r2SCAN+U predicts that tetragonal Ba₂MnSbO₆ (space group I4/mmm) has a Mn local moment of 3.39 Bohr magnetons.

DFT-r2SCAN gives rhombohedral Sr₂MgPtO₆ (space group R3̄) a Pt local moment of 0.59 Bohr magnetons and an O local moment of 0.18 Bohr magnetons.

Measurements on La2NiMnO6 (double perovskite) find an ordered moment of 1.9 μB (ceramic, for Ni, neutron diffraction) and an ordered moment of 3 μB (ceramic, for Mn, neutron diffraction). r2SCAN+U predicts that rhombohedral La2NiMnO6 (space group R-3) has a Ni local moment of 1.64 Bohr magnetons and a Mn local moment of 2.73 Bohr magnetons.

DFT-r2SCAN gives orthorhombic Nb₂Co₇ (space group Fmmm) a Nb local moment of -0.29 Bohr magnetons.

r2SCAN+U+rVV10 predicts that monoclinic KCaMnCl₅ (space group C2/c) has a Mn local moment of 4.34 Bohr magnetons.

DFT-r2SCAN gives Ca3Zn (space group Cmcm) a Zn local moment of 0.10 Bohr magnetons.

Experimentally, SrRuO3 (Pnma) has an ordered moment of 1.4 μB (for Ru, at a low temperature, by neutron diffraction, on a powder). DFT-r2SCAN gives GdFeO3-type SrRuO₃ a Ru local moment of 1.13 Bohr magnetons.

DFT-r2SCAN predicts that cubic Laves phase TaCo₂ has a Ta local moment of 0.23 Bohr magnetons and a Co local moment of 1.52 Bohr magnetons.

r2SCAN+U gives cubic Mn₃Cr₂Si₃O₁₂ (space group Ia3̄d) a Mn local moment of 4.39 Bohr magnetons, a Cr local moment of 2.45 Bohr magnetons and an O local moment of 0.04 Bohr magnetons.